- 1T-PtS2 (space group P-3m1): vdW-DF-cx calculated E_g^dir 0.64 eV
- Pr2Te4O11 (space group No. 15): rVV10 (remark: 4f levels left out) calculated band gap E_g 3.1 eV
- SnCdTl2Se4 (space group No. 121): PBE0 lattice parameter a 8.192 Å, unit-cell edge length c 6.946 Å; vs measured: a = 8.049, c = 6.857 Å (polycrystal, powder X-ray diffraction)
- D022 Pt3V: MS2 magnetization M 0.3 Bohr magnetons per atom; vs measured: saturation moment per atom 0.025 μB (4.2 K, high-field magnetization to 150 kOe)
- hcp Tl: optB88-vdW rigidity modulus μ of the isotropic aggregate 6.21 GPa, Young's modulus of a randomly oriented polycrystal 17.4 GPa, isotropic transverse contraction ratio 0.404, elastic tensor component C11 35.6 GPa, elastic tensor component C12 28.2 GPa, elastic tensor component C13 24.0 GPa; vs measured: shear modulus 2.7 GPa, Young's modulus 7.9 GPa (hcp, 298 K), Poisson's ratio 0.45 (α-Tl, hcp), C11 40.8 GPa (hexagonal, single crystal, 298 K, adiabatic), C12 35.4 GPa (single crystal, 300 K), C13 29 GPa (hexagonal, single crystal, 298 K, adiabatic)
- ScF3 (space group Pm-3m): r2SCAN0 B_0 103 GPa; vs measured: bulk modulus 60 GPa (powder, high-pressure diffraction in silicone oil)
- Co2Si (space group No. 62): vdW-DF3-opt2 magnetization M 0.1 Bohr magnetons per atom
- cubic Laves phase Pt2Ce: DFT-HSE06 heat of formation -1.2 eV atom⁻¹